Computed values

When VPt (#123) ((100) biaxial strain, ε = +3%) is calculated with DFT (PBEsol), the V/N is 14 Å3/atom. In experiments on unstrained VPt (P4/mmm), the volume is 14.08 Å³/atom (diffraction).
We ran PET-OMAD-S (machine-learned potential) on Hf4Au4InGa3 (#215) (3 GPa) and found that its V/N is 20 Å3/atom.
We ran MACE-MPA-0 (machine-learned potential) on FeNiCu2 (#119) and found that its V/N is 12 Å3/atom.
We ran r2SCAN meta-GGA on Na2HgBr3Cl (Amm2) and found that its V/N is 29 Å3/atom.
We ran PET-OMat-S (machine-learned potential) on Cs2NiF5 (#123) and found that its V/N is 22 Å3/atom.
When Ag2Ga2SSe3 (#160) is calculated with rVV10, the V/N is 24 Å3/atom.
We ran DFT (PBEsol) on LaFe2Ge2 (#139) (uniaxial strain ∥ [100]: +1.6%) and found that its V/N is 17 Å3/atom.
We ran r2SCAN meta-GGA on W2Nb2Ge3Si5 (P4mm) and found that its V/N is 15 Å3/atom.